HSE06 gives Co2Si [Fm-3m] (+1% biaxial strain in the (001) plane) a theoretical VBM–CBM gap of 0.00 eV. Measurements on unstrained Co2Si (Pnma) find a band gap of 0 eV (metallic, no gap).

SCAN+rVV10 gives ordered Cd0.25Zn0.75S0.75Se0.25 [R3m] (+3% shear strain between [0001] and [11-20]) a theoretical VBM–CBM gap of 1.63 eV.

optB88-vdW gives B4Rh2Ta [Immm] a theoretical VBM–CBM gap of 0.00 eV.

AM05 gives TiAl3 [P4/mmm] a theoretical VBM–CBM gap of 0.00 eV. As measured, TiAl3 (phase not stated) has a band gap of 0 eV (metallic, no gap).

HLE17 gives Sn4P5N3 [R3] a theoretical VBM–CBM gap of 0.00 eV.

r2SCAN+D3(BJ)+SOC predicts that BeGe2N4Zn [I-4] (at 1.5 GPa) has a theoretical VBM–CBM gap of 3.01 eV.

LDA predicts that Sb8Te5S7 [Pm] has a theoretical VBM–CBM gap of 0.54 eV.

r2SCANh predicts that Ga2MgN4Pb [I-42m] (on the lattice of MgGa2SnN4) has a theoretical VBM–CBM gap of 1.70 eV.

DD-PBE0 gives Ag3Au3Fr2S4 [P-1] a theoretical VBM–CBM gap of 2.79 eV.

LDA predicts that AuCuPdSn [P-1] has a theoretical VBM–CBM gap of 0.00 eV.

r2SCAN-L gives In2O7Si2 [C2/m] a theoretical VBM–CBM gap of 3.16 eV.

HSE06 gives Cu2O2Sr [I41/amd] (-2% uniaxial strain along [001]) a theoretical VBM–CBM gap of 3.21 eV. In experiments on unstrained Cu2O2Sr (I41/amd), the band gap is 3.3 eV (298 K).

HSE06 predicts that AgAl3Ti4 [I4/mmm] has a theoretical VBM–CBM gap of 0.00 eV.

HSE06 predicts that LiTaIrIn [F-43m] has a theoretical VBM–CBM gap of 1.57 eV.

vdW-DF-cx+U predicts that Mo2O8Zr [C2/c] (+2% uniaxial strain along [100]) has a theoretical VBM–CBM gap of 3.18 eV.

RS-DDH gives ordered Rb0.5K0.5AuS [Amm2] a theoretical VBM–CBM gap of 3.55 eV.

DD-RSH-CAM predicts that Ga2SSi [I-42d] (remark: doubtful: the step to a band edge, which was taken from another method's bands, may not hold here) has a theoretical VBM–CBM gap of 2.06 eV.

DD-r2SCANH predicts that ordered CuGaSe0.5Te1.5 [C2] (-2.4% biaxial strain in the (001) plane) has a theoretical VBM–CBM gap of 1.26 eV.

DD-r2SCANH gives BaS2 [I4/mcm] a theoretical VBM–CBM gap of 2.85 eV. Experimentally, BaS2 (C2/c) has a band gap of 2.72 eV (nanostructure, diffuse reflectance).

PBEsol gives LaLu5WO12 [P1] a theoretical VBM–CBM gap of 2.79 eV.

GW (G0W0@HSE06) predicts that BaFNaS [P4/nmm] has a theoretical VBM–CBM gap of 5.58 eV.

r2SCAN predicts that Ba2CaO6Se [Fm-3m] has a theoretical VBM–CBM gap of 3.00 eV.

r2SCAN+rVV10 gives Mg2Zn3SeTe4 [R3m] a theoretical VBM–CBM gap of 1.79 eV.

HISS gives RuTiV2 [F-43m] (at 9 GPa) a theoretical VBM–CBM gap of 0.00 eV.

r2SCAN gives Mo2NiPtTi8 [I4/mmm] (-1.5% biaxial strain in the (100) plane) a theoretical VBM–CBM gap of 0.00 eV.

SCAN+rVV10 gives Ag2SiSnSr [I4mm] a theoretical VBM–CBM gap of 0.00 eV.

HSE12s predicts that IrPt2Zn [P4/mmm] has a theoretical VBM–CBM gap of 0.00 eV.

RS-DDH gives ordered Na0.5Li1.5SrSe2 [Cm] a theoretical VBM–CBM gap of 4.41 eV.

DSH+SOC predicts that MgRb2STe2Zn [Cm] (on the lattice of K2MgZnSTe2) has a theoretical VBM–CBM gap of 3.77 eV.

DD-RSH-CAM gives BrISn [C2/m] (on the lattice of PbBrI) a theoretical VBM–CBM gap of 2.89 eV.

HSE06 gives RaS2 [C2/c] (-0.8% biaxial strain in the (001) plane) a theoretical VBM–CBM gap of 2.82 eV.

r2SCAN+D3(BJ)-ATM predicts that Bi3O2SbTe4 [Cm] has a theoretical VBM–CBM gap of 0.85 eV.